Task: estimate the r2SCAN meta-GGA result for Si substituting for Al in CuAl2O4 in I41/amd (1 in 8).
Answer: average DOS within approximately ±0.4 eV of the Fermi level 0.246 states/eV per atom, spin polarisation of the electronic states near the Fermi level -96.35 %, cell spin magnetic moment 3 μB and maximum spin magnetic moment on a single atom 0.573 μB

Task: estimate the HSE06 hybrid DFT result for Au(0001) in R3̄m, rhombohedral (4.8 Å thick film).
Answer: calculated electronic band gap 0.0 eV
When bulk Au (Fm-3m) is measured, the band gap is 0 eV (a metal, no gap).

Q: What does HISS give for a Hf atom occupying a Sc lattice site (HfSc) (next to 12 Al, 3 La and 1 Sc) in LaSc₃Al₈ in Cm, monoclinic (sublattice concentration 1/9)?
A: The average DOS within approximately ±0.4 eV of the Fermi level is 0.399 states/eV per atom.

Q: What does r2SCAN meta-GGA give for a neutral C interstitial defect (Cᵢ) in MnPd₃ in P6₃/mmc, hexagonal (24-atom supercell)?
A: The maximum host-atom displacement is 0.086 Å.

Q: What does PET-OMat-S (machine-learned potential) give for MnNiV2O7 in C2 (remark: not the ground state)?
A: The speed of sound (shear waves, polycrystal) is 3.134 km s⁻¹ and the Debye temperature from elastic wave velocities is 448.8 K.

Task: estimate the rev-vdW-DF2 result for an ultrathin sheet of HfSn₄SSe₉ in Cm, monoclinic (1-layer) (remark: doubtful).
Answer: ionization potential (IP) 6.0 eV

Q: What does WC give for Sc substituting for Y (site 2 of 2) in Y6As5S in C2/m (1 in 18)?
A: The average DOS within approximately ±0.4 eV of the Fermi level is 0.184 states/eV per atom.

Task: estimate the r²SCAN+D3(BJ)-ATM result for a neutral Li-on-Tc antisite in LiTcF6 in Fm-3m (32-atom cell, from the pure elements).
Answer: defect formation energy 8.8 eV

Task: estimate the HSE06 hybrid DFT result for SrMgPdAg in R3m, rhombohedral (remark: doubtful: it includes the strain energy of another functional's geometry).
Answer: formation enthalpy -0.5 eV atom⁻¹

Q: What does r²SCAN+D3(BJ)-ATM give for Al substituting for Zn (site 2 of 2) in MgZnO2 in C222 (1 in 12)?
A: The energy of substitution is -2.4 eV.

Q: What does HSE06 hybrid DFT give for Y₃Au₅(101̄0) in P6̄2m, hexagonal (6.3 Å thick film)?
A: The electron work function is 3.5 eV.

Q: What does WC give for Bi substituting for Te in rock-salt SnTe in Fm-3m (1 in 16)?
A: The calculated energy separation between the highest filled and lowest empty states is 0.000 eV.

Task: estimate the MACE-MPA-0 (machine-learned potential) result for HfTiGe in I4/mmm, tetragonal.
Answer: Voigt–Reuss–Hill shear modulus 72.60 GPa, VRH-averaged elastic modulus E 186.8 GPa, elastic stiffness c11 188.4 GPa, elastic stiffness c12 117.0 GPa, elastic stiffness c13 112.0 GPa and elastic stiffness c33 266.1 GPa

Q: What does r2SCAN meta-GGA give for a Sc atom occupying a Ca lattice site (ScCa) (16-fold site) in Ca₃Au₂Ga₇ in C2/m, monoclinic (sublattice concentration 1/9)?
A: The average DOS within approximately ±0.4 eV of the Fermi level is 0.335 states/eV per atom.

Task: estimate the WC result for a Hf atom occupying a Zr lattice site (HfZr) in LiZrPdAl in F4̄3m, cubic (sublattice concentration 1/8).
Answer: calculated largest energy gap near the Fermi level 0.850 eV and calculated energy separation between the highest filled and lowest empty states 0.850 eV

Q: What does PET-OMat-S (machine-learned potential) give for Ca₂NiCuSn₄(010) in Amm2, orthorhombic (10.9 Å thick film)?
A: The surface energy per unit area is 0.6 J/m2.

Q: What does r2SCAN meta-GGA give for an Ir atom occupying a Nb lattice site (IrNb) in CrB-type NbB (sublattice concentration 1/14)?
A: The a is 3.282 Å, the unit-cell parameter b is 8.778 Å, the unit cell dimension c is 3.141 Å, the average distance from the dopant site to its 7 nearest neighbors is 2.432 Å and the volume change per atom is -0.944 %.

Task: estimate the HSE06 hybrid DFT result for AcScTeO₆(112̄0) in P312, trigonal (8.0 Å thick film).
Answer: electron affinity χ 3.6 eV

Q: What does HSE12s give for TaCo₃(100) in I4/mmm, tetragonal (7.2 Å thick film)?
A: The average DOS within approximately ±0.2 eV of the Fermi level is 0.404 states/eV per atom, the spin polarisation of the electronic states near the Fermi level is 31.34 % and the maximum spin magnetic moment on a single atom is 2.084 μB.

Task: estimate the r2SCAN meta-GGA result for a Bi atom occupying a Sb lattice site (BiSb) (site 2 of 2) in In₄Sb₃Se in I4̄2m, tetragonal (sublattice concentration 1/12).
Answer: energy of substitution 0.3 eV

Task: estimate the DFT-LDA result for a neutral Se interstitial (Seᵢ) in ordered ZnS₀.₅Se₀.₅ in Cm, monoclinic (24-atom supercell).
Answer: calculated largest energy gap near the Fermi level 0.893 eV and calculated energy separation between the highest filled and lowest empty states 0.893 eV

Task: estimate the DFT (PBEsol) result for a Cr atom occupying a Co lattice site (CrCo) in fluorite-type CoSi₂ (sublattice concentration 1/8).
Answer: energy of substitution 2.2 eV

Q: What does r2SCAN meta-GGA give for Co₅Cu(112̄0) in P6̄m2, hexagonal (7.4 Å thick film)?
A: The average DOS within approximately ±0.2 eV of the Fermi level is 0.777 states/eV per atom, the spin polarisation of the electronic states near the Fermi level is -65.18 % and the maximum spin magnetic moment on a single atom is 2.095 μB.

Task: estimate the DFT-LDA result for a neutral H interstitial defect (Hᵢ) in Ta₆W₅Ru in Immm, orthorhombic (24-atom supercell).
Answer: average DOS within approximately ±0.4 eV of the Fermi level 0.494 states/eV per atom